Computed values

crystal & symmetry & system & functional & elastic Debye temperature [K] & measured \\
\hline
Al$_5$GaP$_4$Sb$_2$ & Cm, #8 & - & PET-OMAD-S+D3(BJ) (machine-learned potential) & 365.6 & - \\
NbLuO$_4$ & P2/c, #13 & - & DFT-r2SCAN & 444.6 & - \\
BaSiOSe2 & P212121 & on the lattice of SrSiOSe2 & DFT-HSE06 & 229.1 & - \\
D022 TiAl3 & I4/mmm & - & DFT (LDA) & 695.6 & Debye temperature = 681 K (single crystal, 295 K, from elastic constants, ultrasonic velocities) \\
V$_2$TiSrO$_8$ & C2/m, #12 & - & PET-MAD-S 1.6+D3(BJ) (machine-learned potential) & 439.2 & - \\
HgPt$_2$Ca$_2$ & Immm, #71 & - & DFT-HSE06 & 204.3 & - \\
CrCoNi6 & I4/mmm & - & PET-OMat-S (machine-learned potential) & 486.9 & - \\
MnAg$_2$SiSSe$_3$ & Cm, #8 & - & DFT-r2SCAN & 207.8 & - \\
NbTaLa$_2$N$_4$O$_2$ & Pm, #6 & - & DFT-PBEsol & 469.8 & - \\
SnFr$_2$H$_6$ & P$\bar{3}$m1, #164 & - & DFT-PBEsol & 171.4 & - \\
AgAu & R$\bar{3}$m, #166 & - & EAM (force field) & 197.5 & - \\
AlRbS$_2$ & P4$_2$/m, #84 & - & PET-OMat-S+D3(BJ) (machine-learned potential) & 162.3 & - \\